DFT results

1. SrVZnF6 [P312]: WC calculated energy gap 0.52 eV
2. NbWCN [I4$_{1}$md, #109]: r2SCAN mean density of states in a window of roughly ±0.2 eV centred on E$_{F}$ 0.463 states/eV per atom
3. AgGa$_{2}$AsSe$_{2}$ [I$\bar{4}$m2, #119]: PBEsol atomic volume 23.8 Å³ per atom
4. Sn$_{2}$Ge$_{3}$ [R3m, #160]: HSE06 E$_{form}$ 0.05 eV/atom
5. EuIrCuZn [R3m, #160]: r2SCAN minimum optical phonon frequency ω$_{min}$ at the Γ point (imaginary modes negative) 62.11 1/cm
6. Ti$_{5}$S$_{4}$ [I4/m, #87]: SOGGA atomic volume 15.7 Å³ per atom
7. BiSbSSe2 [P3m1]: PET-OMAD-S+D3(BJ) (machine-learned potential) elastic stiffness coefficient c$_{44}$ 18.53 GPa, ν$_{VRH}$ 0.321
8. BaMgOS [P63mc]: PBEsol+U Debye characteristic temperature from elastic data 296.9 K
9. Rb4OBrI [I4mm, no. 107]: r2SCAN (remark: doubtful) direction-averaged optical dielectric constant 2.668, orientationally averaged refractive index in the long-wavelength limit 1.633
10. Ca$_{5}$As$_{5}$P$_{3}$ [Cm, #8]: r2SCAN direction-averaged optical dielectric constant 9.117, orientationally averaged refractive index in the long-wavelength limit 3.019
11. Ag2CoSnS4 [I-42m], +1.6% biaxial strain in the (100) plane: vdW-DF total magnetic moment per atom 0.00 Bohr magnetons per atom
12. Y$_{2}$CuGa [Fm$\bar{3}$m, #225]: WC (remark: without LO-TO splitting) top zone-centre optical mode 163 1/cm
13. MnGe [P2$_{1}$3, #198]: HSE06 (remark: doubtful) minimum optical phonon frequency ω$_{min}$ at the Γ point (imaginary modes negative) 45.73 1/cm
14. LaHgHfP$_{3}$ [P2$_{1}$/m, #11]: MACE-MPA-0 (machine-learned potential) isotropic shear modulus μ (Hill approximation) 28.72 GPa, VRH Young's modulus 75.33 GPa, ν$_{VRH}$ 0.311, polycrystalline longitudinal sound velocity 3.661 km s⁻¹, polycrystalline shear wave velocity 1.917 km s⁻¹, Debye characteristic temperature from elastic data 229.1 K
15. CsRbK$_{2}$O$_{4}$ [C2, #5]: LDA (remark: doubtful: it includes the strain energy of another functional's geometry) mixing energy relative to CsKO$_{2}$ and RbKO$_{2}$ in the C2/c structure 1.767 meV/atom
16. AgPt$_{2}$Zn [I$\bar{4}$m2, #119], in the RhPt$_{2}$Zn lattice: TM calculated energy gap 0.00 eV
17. TiCu$_{2}$Al [P4mm, #99]: MACE-MPA-0 (machine-learned potential) E$_{form}$ -0.21 eV/atom
18. CdI2-type ZrTe$_{2}$: r2SCAN+D3(BJ) atomic volume 30.8 Å³ per atom
19. YHfNO2 [I212121], on the lattice of ScHfNO2: HSE06 calculated min. direct gap 4.407 eV
20. VFeCoSi [F-43m]: PBEsol+SOC total magnetic moment per atom 0.48 Bohr magnetons per atom [experiment: VFeCoSi (alloy, Fm-3m): saturation moment per atom 0.525 μB (film, 10 K, saturation magnetisation)]
21. CuBi2VO6 [C2/m], on the lattice of CuBi2MnO6: optB88-vdW total magnetic moment per atom 0.07 Bohr magnetons per atom
22. CdZn4S3Te2 [R3m], at 1 GPa: HSE06 volume change -1.662 %
23. Sr$_{2}$Ca$_{2}$SbBiO [I4mm, #107], +1% [001] uniaxial strain: r2SCAN (remark: doubtful) direction-averaged optical dielectric constant 7.805, orientationally averaged refractive index in the long-wavelength limit 2.794
24. Cu3Rh2Pt [P3m1]: SevenNet-l3i5 (machine-learned potential) elastic stiffness coefficient c$_{44}$ 51.80 GPa, ν$_{VRH}$ 0.360, polycrystalline longitudinal sound velocity 4.809 km s⁻¹, polycrystalline shear wave velocity 2.252 km s⁻¹, Debye characteristic temperature from elastic data 316.6 K
25. KTaO$_{3}$ [Pm$\bar{3}$m, #221], +2.4% [001] uniaxial strain: LDA calculated energy gap 2.01 eV [experiment: unstrained KTaO3 (Pm-3m): band gap 3.55 eV (295 K, spectroscopic ellipsometry)]
26. SrO$_{4}$ [C2/c, #15]: r2SCAN E$_{form}$ -1.09 eV/atom
27. Sr$_{2}$Cu$_{3}$O$_{5}$ [Cmmm, #65]: r2SCAN E$_{form}$ -1.68 eV/atom
28. BaPdTe$_{2}$O$_{6}$ [C2/c, #15]: r2SCAN atomic volume 18.4 Å³ per atom
29. Bi$_{3}$SbS$_{3}$Te$_{3}$ [Pm, #6], -2.4% [010] uniaxial strain: rVV10 strain energy per atom 3.439 meV/atom, uniaxial normal stress (compression negative) -1.495 GPa
30. Ag2ZnSiSSe3 [Cm], -1.6% biaxial strain in the (100) plane: HSE06 (remark: without LO-TO splitting) top zone-centre optical mode 486 1/cm
31. tungstenite (WS$_{2}$) [P6$_{3}$/mmc, #194], at 4.5 GPa: rev-vdW-DF2 calculated min. direct gap 1.880 eV [experiment: WS2 (P63/mmc) at ambient pressure: smallest direct gap 1.97 eV (spectroscopic ellipsometry)]
32. Na$_{2}$MnSnI$_{6}$ [R3, #146]: vdW-DF-C09 largest local spin magnetic moment μ$_{spin}$ 4.524 μB